Simulation summary

Calculations on WMoO6 (tungsten molybdenum oxide) [P21/m, #11] (at p = 8 GPa) with DFT (PBEsol) yield a V/N of 13.4 Å3/atom.
With r2SCAN meta-GGA, we obtain for intermetallic RuCu2Al [Fm-3m, #225] a V/N of 12.7 Å3/atom.
Calculations on Cd2SSe [P3m1, #156] (ordered, space group P3m1, 12% unlike pairs) with PET-MAD-S 1.6 (machine-learned potential) yield a V/N of 27.0 Å3/atom.
Calculations on B2 RuAl with rev-vdW-DF2 yield a V/N of 13.5 Å3/atom. Measurements on RuAl (Pm-3m) find a volume of 13.39 Å³/atom (diffraction).
With DFT (PBEsol), we obtain for CdHgTe2 (cadmium mercury telluride) [Pmc21, #26] a V/N of 34.5 Å3/atom.
Calculations on Y2Sc2InN5 (yttrium scandium indium nitride) [I4/mmm, #139] (biaxially strained by +1% in the (001) plane) with DFT (PBE) yield a V/N of 13.4 Å3/atom.
Calculations on Ti2HfCN2 [P3m1, #156] with vdW-DF-cx yield a V/N of 10.4 Å3/atom.
With GFN1-xTB (tight binding), we obtain for α-Ti [P63/mmc, #194] (biaxially strained by +1.5% in the (0001) plane) a V/N of 18.6 Å3/atom. In experiments on unstrained Ti (P63/mmc), the volume is 17.64 Å³/atom (diffraction).
With r2SCAN meta-GGA, we obtain for intermetallic AgCu4Al5 [C2/m, #12] a V/N of 14.5 Å3/atom.
With DFT (PBE), we obtain for intermetallic VFe2Al [Fm-3m, #225] (biaxially strained by +2% in the (110) plane) a V/N of 12.0 Å3/atom.
Calculations on GeTeO4 [Cmmm, #65] (at p = 15 GPa) with DFT (PBE) yield a V/N of 11.6 Å3/atom.
With DFT (PBEsol), we obtain for D03 Fe3Ga a V/N of 11.4 Å3/atom. In experiments on Fe3Ga (Pm-3m), the volume is 12.67 Å³/atom (diffraction).